Calculated properties

Mg2Sc2Co (No. 139), at 2 GPa | PBEsol | lattice constant a: 3.105 Å | lattice constant c: 19.55 Å | density: 3.479 g/cm³ | mean distance to the nearest neighbour: 2.820 Å | shortest distance from Sc to its first shell of neighbours: 2.656 Å | longest distance from Sc to its first shell of neighbours: 3.197 Å
Pt5S8Se2 (No. 164), +2% uniaxial deformation along [1-100] | HSE06+D3 | lattice constant a: 3.613 Å | lattice constant c: 25.63 Å | density: 8.065 g/cm³ | mean distance to the nearest neighbour: 2.398 Å | shortest distance from Pt to its first shell of neighbours: 2.379 Å | longest distance from Pt to its first shell of neighbours: 2.479 Å
MgZr3Ir2NiIn2 (No. 38) | r²SCAN | lattice constant a: 3.350 Å | lattice constant b: 13.13 Å | lattice constant c: 7.493 Å | density: 9.784 g/cm³ | mean distance to the nearest neighbour: 2.682 Å
SnGeS3 (P21/c) | r²SCAN+rVV10 | lattice constant a: 7.287 Å | lattice constant b: 10.12 Å | lattice constant c: 6.854 Å | density: 3.916 g/cm³ | mean distance to the nearest neighbour: 2.296 Å | β of the conventional cell: 105.1 ° [experiment: b = 10.22, c = 6.873 Å (on the paper's own axes), density 3.879 g/cm³ (monoclinic, calculated from X-ray cell)]
Nb2GaC (No. 166) | r²SCAN | lattice constant a: 3.148 Å | lattice constant c: 20.40 Å | density: 7.610 g/cm³ | mean distance to the nearest neighbour: 2.347 Å [experiment: Nb2GaC (P63/mmc): density 7.73 g/cm³]
In2Ga5P7 (R3m), +4.5% uniaxial strain along [0001] | r²SCAN | lattice constant a: 3.911 Å | lattice constant c: 70.97 Å | density: 4.213 g/cm³ | mean distance to the nearest neighbour: 2.426 Å | shortest distance from Ga to its first shell of neighbours: 2.404 Å | longest distance from Ga to its first shell of neighbours: 2.431 Å
Ta6VFe (No. 69) | r²SCAN | lattice constant a: 6.356 Å | lattice constant b: 6.360 Å | lattice constant c: 13.03 Å | density: 15.04 g/cm³ | mean distance to the nearest neighbour: 2.738 Å
TaSn3SSe7 (No. 156) | r²SCAN+D3(BJ) | lattice constant a: 3.724 Å | lattice constant c: 24.77 Å | density: 6.263 g/cm³ | mean distance to the nearest neighbour: 2.657 Å
V2MoS8 (Cmm2), at 0.5 GPa | r²SCAN+D3(BJ) | lattice constant a: 4.356 Å | lattice constant b: 22.23 Å | lattice constant c: 5.713 Å | density: 2.727 g/cm³ | mean distance to the nearest neighbour: 2.143 Å | shortest distance from S to its first shell of neighbours: 2.005 Å
Pd2Se3 (R-3m) | r²SCAN+rVV10 | lattice constant a: 3.709 Å | lattice constant c: 23.86 Å | density: 7.883 g/cm³ | mean distance to the nearest neighbour: 2.526 Å
C13H11Br2N2Sb (No. 8), ε_biax = +1.6% in the (001) plane | r²SCAN | lattice constant a: 8.141 Å | lattice constant b: 16.85 Å | lattice constant c: 5.643 Å | density: 2.060 g/cm³ | mean distance to the nearest neighbour: 1.290 Å | shortest distance from Br to its first shell of neighbours: 2.698 Å [experiment: C13H11Br2N2Sb (Cm): a = 7.781, b = 16.546, c = 5.573 Å (single crystal, 120 K, single-crystal X-ray diffraction, on the paper's own axes)]
FeCo4Ga5 (No. 123) | r²SCAN (remark: doubtful) | lattice constant a: 2.838 Å | lattice constant c: 14.75 Å | density: 8.949 g/cm³ | mean distance to the nearest neighbour: 2.477 Å
Ti2Ni2SiGe (P21/m), at 12 GPa | r²SCAN | lattice constant a: 6.045 Å | lattice constant b: 3.605 Å | lattice constant c: 6.918 Å | density: 6.913 g/cm³ | mean distance to the nearest neighbour: 2.359 Å | shortest distance from Ni to its first shell of neighbours: 2.244 Å
Sr4Ag4AsPBi2 (No. 156) | r²SCAN | lattice constant a: 4.710 Å | lattice constant c: 17.06 Å | density: 6.614 g/cm³ | mean distance to the nearest neighbour: 2.938 Å
Mg4Zr4Pd7Pt (No. 8) | r²SCAN | lattice constant a: 18.76 Å | lattice constant b: 4.387 Å | lattice constant c: 7.597 Å | density: 8.145 g/cm³ | mean distance to the nearest neighbour: 2.695 Å | β of the conventional cell: 113.8 °
Ba3Zn2Sn4 (C2/m) | r²SCAN | lattice constant a: 13.12 Å | lattice constant b: 4.721 Å | lattice constant c: 9.605 Å | density: 5.712 g/cm³ | mean distance to the nearest neighbour: 2.964 Å | β of the conventional cell: 95.92 °